Calculated properties

formula & symmetry & system & measured & functional & V/N [A^3/atom] \\
\hline
ZrVS3Te & P3m1, No. 156 & - & - & r2SCAN+rVV10 & 22.3 \\
CdHe2SnF6 & Fm-3m, No. 225 & - & - & SevenNet-l3i5 (machine-learned potential) & 15.5 \\
Cr2Mn3Al & P4/mmm, No. 123 & +1.5% equibiaxial strain in (001) & - & MACE-MPA-0 (machine-learned potential) & 12.0 \\
AgIr7 & P4/mmm & -0.5% biaxial strain in the (110) plane & - & r2SCAN & 14.5 \\
SrAg2GaAl & Imm2, No. 44 & - & - & HSE06 & 22.6 \\
Ge7Sn9 & P3m1, No. 156 & - & - & PET-OMat-S (machine-learned potential) & 30.9 \\
InGa2Al2Sb5 & Cm, No. 8 & - & - & PBEsol & 29.9 \\
OsGe & P213, No. 198 & - & - & PBEsol & 14.5 \\
Zr4AlGe & I422, No. 97 & - & - & HSE06 & 20.4 \\
NiSi2P3 & Imm2, No. 44 & +3% [100] uniaxial strain & - & PBEsol & 17.2 \\
Ca10CuAg & I4/mmm, No. 139 & +2.4% equibiaxial strain in (110) & - & HSE06 & 38.7 \\
Y2Ge2O7 & C2/m, No. 12 & +2% equibiaxial strain in (001) & unstrained Y2Ge2O7 (P41212): volume = 13.02 Å³/atom (diffraction) & HSE06 & 14.3 \\
AuSbF6 & R-3 & - & - & HSE06 & 19.4 \\
Cu2InBS4 & I-4, No. 82 & - & - & PBEsol & 17.1 \\
Rb2ZnGeSe4 & I-42m, No. 121 & -1% equibiaxial strain in (100) & - & PBEsol & 27.0 \\
Re2GaC & R3m & - & - & HSE06 & 12.3 \\